{"compound": "Ba₂RuAgC", "space_group": "P4/mmm", "method": "DFT-PBEsol", "incompressibility [GPa]": 57}
{"compound": "LaBr₃", "space_group": "Cmcm", "experiment": "LaBr3 (P63/m): formation enthalpy = -904.3 kJ/mol (298.15 K, quoted from Cordfunke and Konings' critical assessment)", "method": "rev-vdW-DF2", "formation enthalpy [eV atom⁻¹]": -2.4}
{"compound": "BaSr₂Mg", "space_group": "P4mm", "system": "using the BaSr₂Zn cell parameters", "method": "OFR2", "average DOS within approximately ±0.2 eV of the Fermi level [states/eV per atom]": 1.135, "average v_F [10⁵ m/s]": 2.430}
{"compound": "FeNi₅", "space_group": "Cmmm", "system": "using the PdNi₅ cell parameters", "method": "DFT-r2SCAN", "frequency of the lowest Γ-point optical mode (negative values denote imaginary frequencies) [cm⁻¹]": 169.4}
{"compound": "Cu2HgSnS4", "space_group": "I-42m", "system": "-1% uniaxial strain along [110]", "experiment": "unstrained Cu2HgSnS4 (I-42m): band gap = 0.83 eV (powder, UV/Vis/NIR diffuse reflectance)", "method": "optB88-vdW", "calculated bandgap [eV]": 0.0}
{"compound": "La3Y3Bi3Te2Se", "space_group": "Cm", "method": "DFT-r2SCAN", "average DOS within approximately ±0.4 eV of the Fermi level [states/eV per atom]": 0.469, "maximum zone-centre vibrational frequency of the computational cell [cm⁻¹]": 155.7, "enthalpy of mixing ΔH_mix from the R3m end members LaYBiTe and LaYBiSe [meV per atom]": 7.329}
{"compound": "BaSO₃", "space_group": "P2₁/m", "method": "DFT-r2SCAN", "remark": "without LO-TO splitting", "maximum zone-center phonon frequency (no LO-TO splitting) [cm⁻¹]": 963}
{"compound": "B₃PAsSb", "space_group": "P3m1", "method": "DFT-PBEsol", "transverse acoustic velocity v_T in polycrystalline form [km s⁻¹]": 4.786, "elastic-constant Debye temperature T_D [K]": 645.5}
{"compound": "Sr₃Ti₂ZrO₉", "space_group": "P3̄m1", "system": "+2.4% (0001) biaxial strain, out-of-plane dimension fixed", "method": "DFT-r2SCAN", "mean biaxial stress (tension positive) [GPa]": 9.237}
{"compound": "BeCd₄Se₃Te₂", "space_group": "Imm2", "method": "DFT-r2SCAN", "effective mass of electrons [mₑ]": 0.12}
{"compound": "CsSbTeO6", "space_group": "P312", "method": "r²SCAN+rVV10", "calculated bandgap [eV]": 3.5}
{"compound": "Ca₂Pd₃Si", "space_group": "R3̄m", "method": "DFT-PBEsol", "frequency of the lowest Γ-point optical mode (negative values denote imaginary frequencies) [cm⁻¹]": 85.31}
{"compound": "orthorhombic LaYO3", "space_group": "Pnma", "method": "PET-OMAD-S (machine-learned potential)", "volume per atom [Å^3/atom]": 15}
{"compound": "BaRuPb2O6", "space_group": "R-3", "method": "revTPSS", "remark": "doubtful: it includes the strain energy of another functional's geometry", "formation enthalpy [eV atom⁻¹]": -1.3}
{"compound": "CdYZn₄", "space_group": "P6/mmm", "method": "MACE-MPA-0 (machine-learned potential)", "volume per atom [Å^3/atom]": 19}
{"compound": "AgAlSiSe₄", "space_group": "I4̄", "system": "+2% [001] uniaxial strain", "method": "DFT-r2SCAN", "strain-induced change in total energy [meV per atom]": 0.821, "axial stress under uniaxial loading (tensile positive) [GPa]": 0.557}
{"compound": "SnGe", "space_group": "C2/m", "method": "DFT (LDA)", "volume per atom [Å^3/atom]": 27}
{"compound": "MoSi2-type Ti₂Zn", "method": "DFT-PBEsol", "remark": "without LO-TO splitting", "maximum zone-center phonon frequency (no LO-TO splitting) [cm⁻¹]": 282}
{"compound": "Y₂RuSi₂", "space_group": "P4/mbm", "method": "AM05", "average DOS within approximately ±0.2 eV of the Fermi level [states/eV per atom]": 0.572}
{"compound": "SbSeO", "space_group": "I4/mmm", "system": "on the lattice of SbSO", "method": "DFT-HSE06", "average DOS within approximately ±0.2 eV of the Fermi level [states/eV per atom]": 0.056}
{"compound": "Na₂AsPS₄", "space_group": "P1", "method": "DFT (LDA)", "incompressibility [GPa]": 24}
{"compound": "L12 VPd₃", "system": "+1.6% (111) biaxial strain", "experiment": "unstrained VPd3 (I4/mmm): volume = 14.34 Å³/atom (diffraction)", "method": "SCAN+rVV10", "remark": "not the ground state", "volume per atom [Å^3/atom]": 15}
{"compound": "Sc₄PdNi₂Cu", "space_group": "R3̄m", "method": "DFT-r2SCAN", "remark": "without LO-TO splitting", "maximum zone-center phonon frequency (no LO-TO splitting) [cm⁻¹]": 259}
{"compound": "In₄As₃P", "space_group": "Pm3̄m", "method": "DFT-r2SCAN", "average DOS within approximately ±0.4 eV of the Fermi level [states/eV per atom]": 0.488, "maximum zone-centre vibrational frequency of the computational cell [cm⁻¹]": 194.7, "enthalpy of mixing ΔH_mix from the Fm3̄m end members InP and InAs [meV per atom]": 8.862}
{"compound": "Hf4AlN2Te", "space_group": "P-6m2", "method": "DFT-PBEsol", "electron-phonon resistivity at 300 K [μΩ-cm]": 32}
{"compound": "Ga₄As₂BiP", "space_group": "I4̄", "method": "SOGGA", "formation enthalpy [eV atom⁻¹]": -0.2}
{"compound": "Ba2Al3GaO8", "space_group": "P1", "method": "DD-RSH-CAM+SOC", "calculated bandgap [eV]": 7.9}
{"compound": "Y₃SeS₂", "space_group": "P3̄m1", "method": "optB88-vdW", "average DOS within approximately ±0.2 eV of the Fermi level [states/eV per atom]": 0.496}
{"compound": "GeSiO₄", "space_group": "I4₁md", "system": "[110] axis strained by +2%, remaining dimensions unchanged", "method": "DFT-HSE06", "calculated bandgap [eV]": 5.1}
{"compound": "Cd₂Mg₅Se₇", "space_group": "R3m", "method": "DFT-PBEsol", "c13 [GPa]": 33.78, "c33 [GPa]": 76.96, "c44 [GPa]": 13.04, "ν_H": 0.360, "polycrystalline longitudinal elastic wave velocity v_l [km s⁻¹]": 4.146, "transverse acoustic velocity v_T in polycrystalline form [km s⁻¹]": 1.939}
{"compound": "Zr₃AgAl₃Si₂", "space_group": "P6̄2m", "method": "HSE12s+SOC", "calculated bandgap [eV]": 0.0}
{"compound": "MgCdZn₂Te₄", "space_group": "I4̄", "method": "DFT-r2SCAN", "directionally averaged hole effective mass (harmonic mean) [mₑ]": 0.278, "maximum zone-centre vibrational frequency of the computational cell [cm⁻¹]": 247.9, "enthalpy of mixing ΔH_mix from the I4̄2d end members MgZnTe₂ and CdZnTe₂ [meV per atom]": 0.311}